Within DFT (LDA), HfCrSb2 (P-3m1, no. 164) (biaxially strained by -1% in the (0001) plane) is found to have a net magnetic moment of 0.00 μB per atom.

Within SCAN, Li2GeS3 (Cc) is found to have a computed band gap of 2.69 eV.

In experiments on BAs (F-43m), the volume is 13.63 Å³/atom (diffraction). boron arsenide (P6_3/mmc, no. 194) was studied in DFT (PBEsol), where its volume equals 12.2 Å³ per atom.

FePt2 (I4/mmm, no. 139) (lattice fixed to that of FeNi2) was studied in DFT (r2SCAN) (remark: doubtful; without LO-TO splitting), where its highest zone-center phonon frequency equals 434 cm⁻¹.